Calculated properties

With PBEsol, we obtain for rock-salt BaTe (uniaxial strain ε = -0.75% along [110]) a theoretical VBM–CBM gap of 1.39 eV. With PBEsol, we obtain for GaYN2 [#115] a m_e* of 0.22 m0. With r2SCAN0, we obtain for ordered Sc0.5In0.5N [#160] a theoretical VBM–CBM gap of 3.26 eV. Calculations on NbTaGe [#156] with PBEsol yield a ΔH_f of 0.01 eV atom⁻¹. With PET-OMAD-S (machine-learned potential), we obtain for NiAs-type PtSn [P63/mmc] (remark: without LO-TO splitting) a maximum zone-center phonon frequency (no LO-TO splitting) of 187 1/cm. With SevenNet-l3i5 (machine-learned potential), we obtain for CaSi2 [#139] a V/N of 22.2 Å^3/atom. Experiment gives CaSi2 (P-3m1) a volume of 22.25 Å³/atom (diffraction). Calculations on Bi2La3Sr [#71] with vdW-DF yield a density of electronic states g(E) within roughly 0.4 eV on either side of the Fermi level of 1.159 states/eV per atom. With PBEsol, we obtain for MgCaO2 [#123] a density of 3.407 g/cm3, a mean nearest-neighbour (NN) spacing of 2.271 Å, a mean bond length at the Ca site for 6-fold coordination of 2.273 Å and a mean bond length at the Mg site for 6-fold coordination of 2.273 Å.